DFT results

formula & symmetry & system & method & remark & result & observed \\
\hline
Tl$_{2}$GeSe$_{3}$ & P$\bar{1}$ & +1.5% (001) biaxial strain, out-of-plane dimension fixed & PBEsol & - & calculated energy band gap 0.89 eV & unstrained Tl2GeSe3 (triclinic, P-1): band gap 1.7 eV \\
Cd$_{3}$Zn$_{2}$Te$_{5}$ & Cm & under biaxial strain of -1.6% in the (100) plane & bond-order (force field) & - & mean atomic volume 30.6 Å^3/atom & - \\
SrPdCl6 & R-3 & - & PBEsol & doubtful & hole conductivity effective mass (directional harmonic mean) 2.416 m₀ & - \\
In$_{2}$AlPAs$_{2}$ & P3m1 & - & HSE06 & - & mean atomic volume 25.6 Å^3/atom & - \\
Li$_{5}$HCl$_{4}$ & I4/mmm & under uniaxial strain of -1% in the [110] direction & SevenNet-0+D3(BJ) (machine-learned potential) & - & strain energy E$_{s}$ 0.300 meV atom⁻¹; σ$_{uniaxial}$ (tensile > 0) -0.659 GPa & - \\
SrB2O4 & Cccm & - & PBEsol & without LO-TO splitting & highest phonon wavenumber at q = 0 (without LO–TO splitting) 1228 1/cm & - \\
Y8ON & C2 & -1.5% biaxial strain in the (010) plane & AM05 & - & DOS near E$_{F}$ (about ±0.2 eV) 1.283 states/eV per atom & - \\
Ta2MoMn & Fm-3m & - & HSE06 & - & DOS near E$_{F}$ (about ±0.2 eV) 0.640 states/eV per atom; mean carrier speed at the Fermi energy 5.381 10⁵ m/s & - \\
ZrSnS2Se2 & C2/m & - & r2SCAN+rVV10 & - & ρ 4.807 g cm⁻³; mean distance to the closest neighbouring atom 2.620 Å; unit-cell edge length a 13.89 Å; lattice constant b 3.720 Å; c lattice constant 6.509 Å; interaxial angle β in the conventional cell 117.4 ° & - \\
Zr2Co2Li & Immm & - & LDA & - & calculated energy band gap 0.00 eV & - \\
Sr$_{2}$SnI$_{6}$ & R$\bar{3}$m & - & HSE06 & - & calculated direct band gap 2.801 eV & - \\
barium ruthenate (BaRuO$_{3}$) & P6$_{3}$mc & under biaxial strain of -1.5% in the (10$\bar{1}$0) plane & PET-MAD-S 1.6 (machine-learned potential) & - & mean atomic volume 14.3 Å^3/atom & unstrained BaRuO3 (R-3m): volume 13.78 Å³/atom (diffraction) \\
Mn$_{2}$InAl & P4/mmm & - & PBEsol & doubtful: the cells may differ in a second way, such as a distortion that only some of them made, so their differences needn't come from the stated change & E$_{form}$ 0.02 eV per atom & - \\
PtAgCuAl & Pmmm & - & PBEsol+SOC & - & calculated energy band gap 0.00 eV & - \\
Fe$_{3}$Al$_{2}$Ge & P$\bar{3}$m1 & same cell size and shape as Fe$_{3}$Al$_{2}$Si & PBEsol+DMFT & - & calculated energy band gap 0.00 eV & - \\
InSb5Te9 & P3m1 & - & rVV10 & - & mean atomic volume 33.9 Å^3/atom & - \\
MgZn$_{5}$S$_{4}$Se$_{2}$ & P3m1 & under an applied pressure of 3 GPa & r2SCAN+D4 & - & hole conductivity effective mass (directional harmonic mean) 0.458 m₀ & - \\
LaPt2Ga & P63/mmc & - & LDA & doubtful & DOS near E$_{F}$ (about ±0.2 eV) 0.482 states/eV per atom & - \\
Al$_{3}$Mo$_{2}$Cu & P4/mmm & same cell size and shape as Ti$_{3}$Mo$_{2}$Cu & PBEsol & doubtful & elastic modulus C$_{11}$ 38.29 GPa; elastic modulus C$_{12}$ 105.0 GPa; elastic modulus C$_{13}$ 170.4 GPa & - \\
La$_{2}$NiCd$_{4}$Ge$_{2}$ & I4/mmm & - & MACE-MPA-0 (machine-learned potential) & - & incompressibility 51 GPa & - \\
Ga$_{2}$AlN$_{2}$Sb & P6$_{3}$mc & - & r2SCAN+rVV10 & - & E$_{form}$ -0.34 eV per atom & - \\
Fe4Ni3Mn & Pmmm & - & HISS & doubtful: it relaxed to a cell whose proportions differ from the given one's by over 8% & net spin moment 2.31 μB/atom & - \\
Mg$_{2}$HgS$_{2}$Te & Cmc2$_{1}$ & - & HSE06 & - & calculated direct band gap 2.484 eV & - \\
Co$_{5}$Al & P$\bar{6}$2m & under biaxial strain of -1% in the (0001) plane & r²SCAN & - & DOS near E$_{F}$ (about ±0.2 eV) 0.680 states/eV per atom; electron spin polarization in an energy window around E$_{F}$ -58.05 %; max. atomic spin moment m$_{s}$ 1.806 Bohr magnetons & - \\
Sn$_{3}$S$_{2}$Te$_{4}$ & P3m1 & - & r2SCAN+D3(BJ) & - & E$_{form}$ -0.21 eV per atom & - \\
zinc antimonate (ZnSb$_{2}$O$_{6}$) & C2/m & - & PBEsol & doubtful & hole conductivity effective mass (directional harmonic mean) 1.448 m₀ & - \\
Co$_{5}$Al$_{4}$Sn & P4/mmm & - & PBEsol & - & DOS near E$_{F}$ (about ±0.2 eV) 0.500 states/eV per atom & - \\
KAlSiO$_{4}$ & I$\bar{4}$ & under biaxial strain of -0.5% in the (001) plane & mBJ & - & median of the energy distribution of optical transitions 16.76 eV & - \\
Ba$_{2}$UCuS$_{6}$ & Fm$\bar{3}$m & - & AM05 & doubtful: it includes the strain energy of another functional's geometry & E$_{form}$ -1.27 eV per atom & - \\
RhCo & C2/m & - & PBEsol & - & DOS near E$_{F}$ (about ±0.2 eV) 1.642 states/eV per atom; mean carrier speed at the Fermi energy 2.720 10⁵ m/s; electron spin polarization in an energy window around E$_{F}$ 1.08 %; max. atomic spin moment m$_{s}$ 1.486 Bohr magnetons & - \\
Pt$_{3}$Ir$_{2}$PdNi$_{6}$ & Pmm2 & - & GAM & - & net spin moment 0.55 μB/atom & - \\
indium monotelluride-II & - & under uniaxial strain of -1.2% in the [111] direction & r2SCAN-L & - & mean atomic volume 30.6 Å^3/atom & unstrained InTe (Fm-3m): volume 29.22 Å³/atom (diffraction) \\